A (11-20) slab of anti-CdI2-type silver subfluoride (film thickness 5.9 Å) was studied in DFT-r2SCAN, where its surface energy equals 0.8 J m⁻².
Within DFT-HSE06, CdHgSSe (P3m1) is found to have a computed Eg of 0.9 eV.
A (11-20) slab of NiPdCo (P3m1) (film thickness 5.2 Å) was studied in DFT-r2SCAN, where its net magnetic moment μ equals 1.0 Bohr magnetons per atom.
Within DFT-PBE, NiCuTe2 (P-3m1) is found to have a K0 of 86 GPa.
A neutral Se vacancy (site 6 of 6) in WMoSe3Te (P3m1) (36-atom cell) was studied in PBE+D3(BJ) (remark: doubtful), where its total magnetic moment per cell equals 0.120 μ_B and its maximum site-projected spin moment equals 0.032 μ_B.
A (11-20) slab of Al4PAs2Sb (R3m) (film thickness 10.2 Å) was studied in DFT-PBEsol, where its E_vac − E_VBM equals 5.0 eV.
Within revPBE, a two-dimensional crystal of WTaS4 is found to have a computed Eg of 0.0 eV.
Within DFT-PBEsol, NbTiSi4 (F222) is found to have a lattice constant a of 4.782 Å, a unit-cell edge length b of 8.251 Å, a lattice constant c of 8.593 Å, a density of 4.958 g/cm^3, a mean distance to the closest neighbouring atom of 2.538 Å and a closest atom–atom distance of 2.521 Å.
A neutral native Ti interstitial in TiHfSSe3 (P3m1) (24-atom host supercell, chemical potentials taken from the elemental phases) was studied in DFT-r2SCAN (remark: doubtful: it includes the strain energy of another functional's geometry), where its ΔEf equals -1.6 eV.
Within optB88-vdW, a (001) slab of monoclinic hafnium oxide (P2_1/c) (film thickness 5.2 Å) is found to have a CBM depth below vacuum of 3.2 eV. In experiments on HfO2 (phase not stated), the electron affinity is 2.7 eV.
Within DFT-PBEsol, a neutral vacant Mg site in antifluorite magnesium stannide (24-atom simulation cell, Mg-rich chemical potentials) is found to have a ΔEf of 1.3 eV.
Within DFT-PBEsol, a (010) slab of TaTiO4 (Cmmm) (film thickness 13.5 Å) is found to have a net magnetic moment μ of 0.1 Bohr magnetons per atom.
Within r2SCAN+D4, a neutral Ag interstitial in Ag9InGaBi (P3) (36-atom cell, from the pure elements) (remark: doubtful: it includes the strain energy of another functional's geometry) is found to have a ΔEf of 0.2 eV.
SnNi (Pnma) was studied in r2SCAN+rVV10, where its E_f equals -0.2 eV/atom. Experiment gives SnNi (phase not stated) a formation enthalpy of -62.7 kJ/mol (298 K).
A (100) slab of ordered Ge0.5Si0.5O2 (Pmn2_1) (film thickness 4.2 Å) was studied in revPBE+D3(BJ), where its CBM depth below vacuum equals 6.9 eV.
Within DFT-PBEsol, a (100) slab of SiO2 (silica) (I4_1/amd) (film thickness 3.5 Å) is found to have an E_vac − E_VBM of 8.1 eV. Experiment gives SiO2 (amorphous) an ionisation energy of 9.4 eV.
Within DFT-PBEsol, L11 CuNi is found to have a cell volume per atom of 11 Å^3/atom.
ordered PbSe0.25S0.75 (Pm-3m) was studied in DFT-HSE06, where its computed Eg equals 0.9 eV.
PbSnBa4O8 (P2/m) was studied in MACE-MPA-0 (machine-learned potential), where its transverse sound velocity vt of the polycrystalline aggregate equals 2.273 km s⁻¹ and its Debye characteristic temperature from elastic data equals 288.0 K.
Li2MnCoP2 (P-4m2) was studied in DFT-PBE, where its lattice constant a equals 3.705 Å and its lattice constant c equals 5.884 Å.
ordered ZnS0.75Se0.25 (Amm2) was studied in DFT-PBEsol, where its computed Eg equals 1.7 eV.
Within optB88-vdW, a (110) slab of InN (indium nitride) (F-43m) (film thickness 7.1 Å) is found to have an E_vac − E_VBM of 5.4 eV.
Within PBE+D3(BJ), a sheet of InS (P63/mmc) (2 layers) is found to have an E_vac − E_VBM of 6.1 eV.
A neutral native Br interstitial in matlockite-type BaFBr (P4/nmm) (supercell of 24 atoms) was studied in DFT-PBE, where its computed width of the largest electronic gap close to EF equals 3.511 eV and its computed energy of the lowest unoccupied state relative to the highest occupied state equals 0.000 eV. As measured, undoped BaFBr (P4/nmm) has an optical gap of 7.6 eV (excitation spectrum threshold).